First-principles data

PtIrTa5Nb [Pmm2] / PET-OMat-S (machine-learned potential) / Hill-averaged shear modulus GH 98.64 GPa / Young's modulus (Voigt–Reuss–Hill average) 256.8 GPa / Poisson's ratio νH in the Hill approximation 0.302 / longitudinal wave velocity of the polycrystalline aggregate 4.582 km/s / transverse elastic wave velocity in the polycrystal 2.442 km/s / Debye temperature from elastic constants 313.6 K
titanium orthosilicate (TiSiO4) [P2], +2.4% biaxial strain in the (001) plane / rigid-ion Morse (force field) / cell volume per atom 16.3 A^3/atom
SnAg2Br4Cl2 [I4/mmm] / PBEsol / lowest optical phonon frequency at Γ (imaginary shown as negative) -104.7 cm^-1
Sc3CoB4 [Immm] / PBE / cell volume per atom 13.1 A^3/atom
MnCdSeTe [Cm] / HSE06 / maximum site-projected spin moment 4.289 Bohr magnetons
H2SO3 [P1] / r²SCAN+D3(BJ) (remark: doubtful) / reciprocal of the direction-averaged inverse hole effective mass 6.487 mₑ
double perovskite MoNiBa2O6 / PBEsol / ΔHf -2.29 eV/atom
platinum digermanide (PtGe2) [I4/mmm] / vdW-DF-cx (remark: doubtful: it includes the strain energy of another functional's geometry) / ΔHf 0.00 eV/atom
Nb3HfO8 [Immm], -1.6% biaxial strain in the (001) plane / PBEsol / calculated band gap 0.00 eV
diamond cubic tin, -0.75% biaxial strain in the (001) plane / GFN1-xTB (tight binding) (remark: without LO-TO splitting) / top zone-centre optical mode 217 cm^-1 [observed: Sn (alpha (diamond cubic), Fd-3m): highest zone-centre phonon 196.7 cm⁻¹ (film, 300 K, Raman mapping)]
aluminum arsenide (AlAs) / PBE+D3(BJ) / cell volume per atom 22.8 A^3/atom [observed: volume 22.67 Å³/atom (diffraction)]
cobalt(II) fluoride (CoF2) [P4_2/mnm] / PBE+U / calculated lowest direct band-gap energy E_dir 3.449 eV
germanium monosulfide (GeS) [R3m] / LDA (remark: doubtful: it includes the strain energy of another functional's geometry) / energy difference ΔE vs. the rock salt (B1) structure 5.12 meV per atom
ordered Al0.5In0.5 [P4/mmm] / r²SCAN+rVV10 / density of states within about 0.4 eV of the Fermi energy 0.407 states/eV per atom
Au2Ir7Gd3 [R-3m] / PBE+U / maximum site-projected spin moment 6.900 Bohr magnetons
tin(IV) fluoride (SnF4) [I4/mmm] / PBE+D3(BJ) / static εr 8.5
SnCdO2 [P4mm] / HSE06@PBE / calculated lowest direct band-gap energy E_dir 1.446 eV
thallium iodide (TlI), free-standing 2D crystal / SCAN / valence band maximum below the vacuum level 5.51 eV
sulfur (S) [P3_221], +1.5% biaxial strain in the (0001) plane, other dimensions held / rev-vdW-DF2 / average electron effective mass 0.63 mₑ
Sn2GeSi3N8 [Pm] / SevenNet-0 (machine-learned potential) / cell volume per atom 13.0 A^3/atom
tantalum arsenide (TaAs) [Fm-3m] / SCAN (remark: doubtful: it includes the strain energy of another functional's geometry) / energy per atom referenced to the I41md structure 629.6 meV per atom
titanium nitride (TiN) [P6_3/mmc] / PBEsol / ρ_calc 5.352 g/cm3 / nearest-neighbor distance averaged over all atoms 2.119 Å / a-axis lattice constant 2.906 Å / lattice parameter c 10.50 Å / mean distance d_avg of the 6 nearest atoms from the Ti site 2.130 Å [observed: TiN (Fm-3m): density 5.29 g/cm³]
Mo2WZrN4 [P2/m] / RPBE / calculated band gap 0.00 eV
TiCd2SiO6 [P4/mmm] / SevenNet-l3i5 (machine-learned potential) (remark: without LO-TO splitting) / top zone-centre optical mode 872 cm^-1